Calculated properties

In the lab, Sc3PbC (Pm-3m) shows a = 4.528 Å (cubic antiperovskite). At the PBEsol level, Sc3PbC (Pm-3m) shows a cell length a of 4.510 angstrom, a ρ of 6.411 g/cc and an average nearest-neighbor distance ⟨dNN⟩ of 2.442 angstrom.
In the lab, SrIr2 (Fd-3m) shows a = 7.7 Å (C15). At the PBEsol level, cubic Laves phase SrIr2 shows a cell length a of 7.648 angstrom, a ρ of 14.02 g/cc and an average nearest-neighbor distance ⟨dNN⟩ of 2.859 angstrom.
As measured, GaP (F-43m) has a = 5.449 Å (cubic, 300 K) and a density of 4.138 g/cm³ (zinc blende). At the PBEsol level, zinc-blende GaP shows a cell length a of 5.436 angstrom, a ρ of 4.165 g/cc, an average nearest-neighbor distance ⟨dNN⟩ of 2.354 angstrom and an avg. distance from Ga to its 4 NNs of 2.354 angstrom.
At the PBEsol level, InAlN2 (R3m) (+1% biaxial strain parallel to (0001)) shows a cell length a of 3.331 angstrom, a c-axis length of 16.29 angstrom, a ρ of 5.404 g/cc, an average nearest-neighbor distance ⟨dNN⟩ of 1.957 angstrom, a shortest Al–X distance (X in the first shell) of 1.865 angstrom and a longest Al bond length in the first coordination shell of 1.998 angstrom.
Experiment gives unstrained BaCu2Se2 (I4/mmm) a = 4.04, c = 13.185 Å (diffraction). At the r2SCAN level, BaCu2Se2 (I4/mmm) (-1.5% biaxial strain parallel to (001)) shows a cell length a of 3.980 angstrom, a c-axis length of 13.36 angstrom, a ρ of 6.630 g/cc, an average nearest-neighbor distance ⟨dNN⟩ of 2.669 angstrom, a shortest Se–X distance (X in the first shell) of 2.497 angstrom and a longest Se bond length in the first coordination shell of 2.497 angstrom.
In experiments on MgH2O2 (P-3m1), a = 3.148, c = 4.769 Å (brucite) and the density is 2.39 g/cm³ (brucite, from specific gravity). At the PBE+D3(BJ) level, brucite MgH2O2 (P-3m1) shows a cell length a of 3.153 angstrom, a c-axis length of 4.584 angstrom, a ρ of 2.454 g/cc, an average nearest-neighbor distance ⟨dNN⟩ of 1.191 angstrom, a shortest O–X distance (X in the first shell) of 0.965 angstrom and a longest O bond length in the first coordination shell of 0.965 angstrom.
When unstrained GeSSe (α) is measured, the density is 4 g/cm³. At the r2SCAN+D3(BJ) level, GeSSe (P3m1) (-1% uniaxial strain along [0001]) shows a cell length a of 3.504 angstrom, a c-axis length of 5.934 angstrom, a ρ of 4.832 g/cc, an average nearest-neighbor distance ⟨dNN⟩ of 2.466 angstrom, a shortest Se–X distance (X in the first shell) of 2.517 angstrom and a longest Se bond length in the first coordination shell of 2.517 angstrom.
When VZn3 (Pm-3m) at ambient pressure is measured, a = 3.848 Å (diffraction). At the PBEsol level, VZn3 (Pm-3m) (at 2 GPa) shows a cell length a of 3.748 angstrom, a ρ of 7.794 g/cc, an average nearest-neighbor distance ⟨dNN⟩ of 2.650 angstrom, a shortest V–X distance (X in the first shell) of 2.650 angstrom, a longest V bond length in the first coordination shell of 2.650 angstrom and a dilatation ΔV/V of -1.398 %.